Calculated properties

Task: estimate the r²SCAN+U result for double perovskite WMnBa2O6.
Answer: largest atomic magnetic moment 4.24 Bohr magnetons, net magnetization 0.00 T and energy gain of the FM state over the most stable alternative spin configuration -8 meV per magnetic atom
As measured, it has an ordered moment of 4.5 μB (cubic double perovskite, for Mn, 2 K, neutron powder diffraction).

Task: estimate the r²SCAN+U result for KBaCo2O5 [Cm].
Answer: net magnetization 0.00 μB per atom

Task: estimate the r²SCAN+D3 result for YOBr [P4/nmm, tetragonal].
Answer: E_f -3.26 eV/atom

Task: estimate the r²SCAN+U result for TiO2 [Im-3m].
Answer: atomic volume 28.7 Å3/atom
When TiO2 (P42/mnm) is measured, the volume is 10.41 Å³/atom (diffraction).

Task: estimate the DFT-r2SCAN result for CdSrGeSe4 [Ama2, orthorhombic].
Answer: E_f -1.06 eV/atom

Task: estimate the r²SCAN+U result for CoZnO2 [Pna21, orthorhombic].
Answer: E_f -1.47 eV/atom

Q: What does DFT-PBE give for SnRu5Nb2B2 [P4/mbm, tetragonal]?
A: The bulk modulus K is 254 GPa.

Q: What does DFT-r2SCAN give for VCrBeO4 [Pnma, orthorhombic]?
A: The atomic volume is 9.1 Å3/atom.